BLYP run on L21 VCo₂Al finished: DOS within ~0.2 eV of EF = 0.494 states/eV per atom, average electron speed at the Fermi level = 2.364 10⁵ m/s, spin polarization near EF = 93.00 %, largest on-site spin moment = 0.904 Bohr magnetons; vs measured: ordered moment = 0.92 μB (for Co)
DFT (PBE) run on Be₂TaVC₂ (P6̄m2) finished: DOS within ~0.2 eV of EF = 0.457 states/eV per atom
DFT (PBEsol) run on Pt₆GeIn (P4/mmm), at 1.5 GPa finished: DOS within ~0.2 eV of EF = 0.505 states/eV per atom
PW91 run on Ta2InC (P63/mmc) finished: DOS within ~0.2 eV of EF = 0.427 states/eV per atom
DFT (r2SCAN) run on Al (aluminum) finished: DOS within ~0.2 eV of EF = 0.348 states/eV per atom, average electron speed at the Fermi level = 15.40 10⁵ m/s, arithmetic mean of the Voigt and Reuss shear moduli = 45.71 GPa, E_Hill = 117.8 GPa, elastic modulus C11 = 146.1 GPa, elastic modulus C12 = 66.48 GPa; vs measured: shear modulus = 26.1 GPa (fcc, polycrystal), Young's modulus = 70 GPa (bulk), C11 = 108 GPa (fcc), C12 = 60.7 GPa (300 K)
rev-vdW-DF2 run on BeAl (P6̄m2), at 16 GPa finished: DOS within ~0.2 eV of EF = 0.382 states/eV per atom, average electron speed at the Fermi level = 11.35 10⁵ m/s
DFT-LDA run on Nb₂S₃Se (R3m) finished: DOS within ~0.2 eV of EF = 0.877 states/eV per atom
DFT (PBE) run on PtAu (P-6m2) finished: DOS within ~0.2 eV of EF = 0.528 states/eV per atom, average electron speed at the Fermi level = 6.779 10⁵ m/s, arithmetic mean of the Voigt and Reuss shear moduli = 46.57 GPa, E_Hill = 129.0 GPa, relative energy E_rel vs. the CuPt-type polymorph = 18.64 meV/atom, Poisson's ratio (Voigt–Reuss–Hill average) = 0.385
LAK run on L11 PtCu (R3̄m) finished: DOS within ~0.2 eV of EF = 0.358 states/eV per atom, average electron speed at the Fermi level = 8.543 10⁵ m/s
DFT (PBE) run on Bi7As3 (Cm) (remark: doubtful) finished: DOS within ~0.2 eV of EF = 0.139 states/eV per atom
DFT (PBEsol) run on ZrW2MoN4 (P2/m), +1.6% uniaxial strain along [100] (remark: doubtful: the k-mesh, or the interpolation on it, may be too coarse) finished: DOS within ~0.2 eV of EF = 0.418 states/eV per atom
DFT-LDA run on Ti₂TaCu₃ (P3m1), at 10 GPa finished: DOS within ~0.2 eV of EF = 0.975 states/eV per atom